Computed values

delta2-MoN (-0.75% equibiaxial strain in (11-20)) was studied in LDA, where its theoretical VBM–CBM gap equals 0.00 eV. Experimentally, unstrained MoN (P63mc) has a band gap of 0 eV (a metal, no gap).
Al5Ga3Sr2 in P2, no. 3 was studied in PBEsol, where its heat of formation equals -0.31 eV per atom.